At the r2SCAN linear response, mean field level, tetragonal Co1 F6 Fe1 in P4/mmm, #123 shows a Néel temperature in the mean-field approximation (linear response) of 782 K.
At the r2SCAN+U level, triclinic Ba2 Mn1 O3 in P$\bar{1}$, #2 shows an E$_{form}$ of -2.58 eV per atom.
At the TASK level, cubic Hg1 Sc2 Se4 in Fd$\bar{3}$m, #227 shows a calculated TASK band gap indirectness (E$_{dir}$ − E$_{g}$) of 0.00 eV.
At the r2SCAN meta-GGA level, cubic F6 K1 Ni2 in Fm$\bar{3}$m, #225 shows a maximum on-site magnetic moment of 1.39 μB, a magnetization of 0.31 T, an absolute value of the spin polarization at E$_{F}$ of 100 % and an energy by which FM order is favored over the best competing order of 8 meV per magnetic atom.
At the HSE06 hybrid DFT level, trigonal Ir1 Na1 O6 Ru1 in P312, #149 shows an E$_{form}$ of -0.86 eV per atom.
According to r2SCAN meta-GGA, NpCoSi2 in Cmcm has a magnetization M of 0.00 μ_B/atom.
At the r2SCAN meta-GGA level, rhombohedral ordered Rb$_{0.5}$Li$_{2.5}$Sb in R$\bar{3}$m, #166 shows a ρ of 3.26 g/cc, an energy above the lowest-energy combination of other phases of 26 meV per atom and an atomization energy per atom of 2.39 eV per atom.
According to r2SCAN meta-GGA, Ac2CuO4 in I4/mmm has a ρ of 9.47 g/cc and an atomization energy per atom of 6.00 eV per atom.
At the DFT (PBE) level, TiTaO4 in Cmmm (no spin) shows a mean atomic volume of 11.4 Å³ per atom.
At the r2SCAN meta-GGA level, orthorhombic Mn1 Rb2 Se2 in Ibam, #72 shows a mean atomic volume of 33.0 Å³ per atom. In experiments on it, the volume is 33.13 Å³/atom (diffraction).
According to DFT (PBE), Tl3SbS3 in R3m has an E$_{form}$ of -0.30 eV per atom.
According to r2SCAN+rVV10, monoclinic Cl5 Ga1 K2 in C2/c, #15 has a ρ of 2.54 g/cc, an energy above the lowest-energy combination of other phases of 88 meV per atom and an atomization energy per atom of 3.26 eV per atom.